Simulation summary

Task: estimate the r2SCAN result for WCdSr₂O₆ (Imm2, #44).
Answer: D_calc 6.755 g/cc, nearest-neighbor distance averaged over all atoms 2.101 Å, lattice parameter a 5.812 Å, b lattice parameter 8.223 Å, lattice parameter c 5.837 Å and closest interatomic contact involving tungsten 1.897 Å

Task: estimate the PBEsol result for magnesium silicon phosphide (MgSiP₂) (R3̄m, #166).
Answer: E_f -0.27 eV atom⁻¹

Task: estimate the RPBE+D3 result for Cu2CdSnO4 (P-3m1).
Answer: Fermi-level density of states 0.755 states/eV per atom and maximum spin magnetic moment on a single atom 0.004 Bohr magnetons

Task: estimate the PBE result for rutile germanium dioxide (P4₂/mnm, #136) ((100) in-plane biaxial strain of -1%).
Answer: ΔE vs. the undeformed cell 2.368 meV atom⁻¹ and mean in-plane normal stress in the tension-positive convention -3.641 GPa

Task: estimate the LAK result for Ni₂Zr₂Ge₃Si (Pm, #6) (remark: doubtful: it includes the strain energy of another functional's geometry).
Answer: E_f -0.34 eV atom⁻¹

Q: What does r²SCAN+D3(BJ) give for Ca3PSb (Pmm2) (-2.25% biaxial strain in the (010) plane)?
A: The ΔE vs. the undeformed cell is 6.506 meV atom⁻¹ and the mean in-plane normal stress in the tension-positive convention is -1.279 GPa.

Q: What does PBE give for PrFe4Ga8 (I4/mmm)?
A: The lattice parameter a is 8.830 Å and the lattice parameter c is 5.078 Å.

Q: What does LDA+U give for iron(III) tantalate (FeTaO₄) (Cmm2, #35) (remark: not the ground state)?
A: The calculated bandgap is 1.41 eV.

Task: estimate the Stillinger-Weber (force field) result for Cd₄S₃Te (P3m1, #156).
Answer: incompressibility 56 GPa

Q: What does LDA give for Co₂PtTiSi₄ (Pm, #6) (at a pressure of 10 GPa)?
A: The density of states within about 0.2 eV of the Fermi energy is 0.494 states/eV per atom.

Q: What does MACE-MPA-0 (machine-learned potential) give for Pb2SO5 (C2/m) (-3% uniaxial strain along [010])?
A: The mean atomic volume is 16.5 Å3/atom.
When unstrained Pb2SO5 (C2/m) is measured, the volume is 15.39 Å³/atom (diffraction).

Q: What does PBEsol give for barium stannate (BaSnO₃) (Imma, #74) (starting from the orthorhombic Pnma phase)?
A: The E_f is -2.30 eV atom⁻¹.

Task: estimate the GW (G0W0@LDA) result for sphalerite zinc telluride.
Answer: calculated direct gap E_g,dir 1.945 eV
In experiments on it, the band gap is 2.26 eV.

Task: estimate the BLYP result for IGZO (InGaZnO₄) (R3m, #160) (-2.4% uniaxial strain parallel to [0001]).
Answer: mean atomic volume 12.5 Å3/atom

Task: estimate the PBE result for PbMg₄SiO₈ (F4̄3m, #216) (biaxially strained by +3% in the (111) plane, cell otherwise fixed) (remark: doubtful).
Answer: hole effective mass (harmonic mean over directions) 3.071 mₑ

Task: estimate the rigid-ion Morse (force field) result for SiGeO₄ (Cmmm, #65) ((001) in-plane biaxial strain of -0.75%).
Answer: ΔE vs. the undeformed cell 1.527 meV atom⁻¹ and mean in-plane normal stress in the tension-positive convention -3.737 GPa

Task: estimate the r²SCAN+rVV10 result for ZrMoSe4 (P-6m2).
Answer: mean atomic volume 23.0 Å3/atom

Q: What does AM05 give for Al₅Mo (P6₃22, #182)?
A: The mean atomic volume is 15.1 Å3/atom.
In experiments on it, the volume is 15.43 Å³/atom (diffraction).

Q: What does PBE give for AgCo7O8 (R-3m)?
A: The E_f is -0.54 eV atom⁻¹.

Task: estimate the PBEsol result for NbZrPb₂O₆ (P4mm, #99) ((001) in-plane biaxial strain of +2.4%).
Answer: density of states within about 0.2 eV of the Fermi energy 0.408 states/eV per atom, ΔE vs. the undeformed cell 9.909 meV atom⁻¹ and mean in-plane normal stress in the tension-positive convention 4.735 GPa

Q: What does SevenNet-l3i5 (machine-learned potential) give for stannite-type copper cadmium tin sulfide ((001) in-plane biaxial strain of +2.4%)?
A: The mean atomic volume is 22.1 Å3/atom.

Task: estimate the PBEsol result for ZnCdMgS₃ (P3m1, #156).
Answer: mean atomic volume 17.7 Å3/atom

Task: estimate the EAM (force field) result for Ni₄PtFe (P3m1, #156) (biaxially strained by +1% in the (0001) plane, cell otherwise fixed).
Answer: ΔE vs. the undeformed cell 2.749 meV atom⁻¹ and mean in-plane normal stress in the tension-positive convention 3.692 GPa

Task: estimate the SevenNet-0 (machine-learned potential) result for Fe₃Mn (Cmmm, #65).
Answer: Hill shear modulus 80.12 GPa, E_VRH 213.5 GPa, Poisson's ratio (Voigt–Reuss–Hill average) 0.332, polycrystalline longitudinal sound velocity 6.099 km s⁻¹, S-wave velocity of the polycrystalline material 3.057 km s⁻¹ and θ_D^el 462.2 K

Task: estimate the PET-OMat-S (machine-learned potential) result for yttrium oxide (Y₂O₃) (P4̄m2, #115).
Answer: incompressibility 109 GPa
In experiments on Y2O3 (Ia-3), the bulk modulus is 143 GPa.

Q: What does PBE+D3(BJ) give for ZrW₂TaS₈ (Pmm2, #25)?
A: The mean atomic volume is 18.7 Å3/atom.

Q: What does PBE give for RuCoSi₂ (Pmm2, #25) (cell parameters taken from CoNiSi₂)?
A: The nearest-neighbor distance averaged over all atoms is 2.285 Å and the average nearest-neighbor distance at the 6-coordinate Ru site is 2.391 Å.

Task: estimate the LDA result for VTi₃O₈ (P4̄m2, #115) (-1.5% uniaxial strain parallel to [001]) (remark: doubtful: the average over energy may be far from the value at the Fermi level itself, and can even change the other way).
Answer: density of states within about 0.4 eV of the Fermi energy 0.247 states/eV per atom and spin polarisation near the Fermi level 81.22 %

Q: What does HSEsol give for MoSSe (P3m1, #156)?
A: The calculated bandgap is 0.00 eV.
Experimentally, MoSSe (Janus 1H monolayer, P3m1) has an optical gap of 1.75 eV (monolayer, 77 K, photoluminescence).

Q: What does PET-OMat-S (machine-learned potential) give for Ni₃Pt₂Fe (P4/mmm, #123) ((001) in-plane biaxial strain of -1%)?
A: The ΔE vs. the undeformed cell is 1.698 meV atom⁻¹ and the mean in-plane normal stress in the tension-positive convention is -2.219 GPa.

Q: What does LDA give for Ta (Im-3m)?
A: The mean atomic volume is 17.3 Å3/atom.
Measurements on Ta (Im-3m) find a volume of 18.01 Å³/atom (diffraction).

Q: What does PBEsol give for Sn₄GeSi₃ (R3m, #160)?
A: The density of states within about 0.2 eV of the Fermi energy is 0.212 states/eV per atom.